Calculated properties

Crystal & Space group & Case & experimental value & Theory & Result \\
\hline
LaPd2Ge2 & I4/mmm & neutral O interstitial, 25-atom cell & - & r2SCAN & maximum atomic displacement in the host lattice 0.390 angstrom \\
ZrSe3 (zirconium triselenide) & P2_1/m & - & a = 5.415, b = 3.753, c = 9.473 Å (295 K, powder X-ray diffraction, on the paper's own axes) & PBE+D3(BJ) & lattice parameter a 5.355 angstrom; unit cell dimension b 3.727 angstrom; lattice parameter c 9.348 angstrom \\
Sc3AlInN5 & Imm2 & - & - & MACE-MPA-0 (machine-learned potential) & ΔHf -1.30 eV per atom \\
Mg2CdHg2S2Te3 & Cm & - & - & LDA & crystal density 5.868 g cm⁻³; mean NN distance 2.586 angstrom; lattice parameter a 22.65 angstrom; unit cell dimension b 4.350 angstrom; lattice parameter c 6.002 angstrom; conventional unit-cell parameter β 105.0 degrees \\
fcc platinum & - & substitutional Pd dopant, substitution level 1/27 & - & r2SCAN & electronic DOS in a window of about ±0.4 eV centered on the Fermi energy 1.486 states/eV per atom \\
Cu3Au-type Cu3Pt & - & - & - & PBE & mean atomic volume 13.0 Å³/atom \\
Ge2STe & Pm & neutral Ge interstitial, 32-atom cell & - & PBEsol & maximum atomic displacement in the host lattice 0.813 angstrom \\
Sb3AlGa2P2As4 & Cm & - & - & PBEsol & E_mix (ref. Sb3Ga3P2As4 and Sb3Al3P2As4, both Cm) 1.783 meV per atom \\
Mg4P2Se & P4/mmm & neutral native Se interstitial, 28-site supercell, all Δμ = 0 relative to the elemental phases & - & PBE & formation energy -2.53 eV \\
NiFe & P-6m2 & - & Fe0.5Ni0.5 (alloy, Fm-3m): saturation moment per atom 1.65 μB (magnetisation) & r2SCAN & net magnetization 1.68 Bohr magnetons per atom \\
CoNi3GeSi3 & Imm2 & - & - & PBEsol & average distance from Co to its 6 nearest neighbors 2.357 angstrom \\
In2Al3Sb5 & R3m & (11-20) surface, 4.5 Å film & - & MACE-MPA-0 (machine-learned potential) & surface energy σ 0.39 J m⁻² \\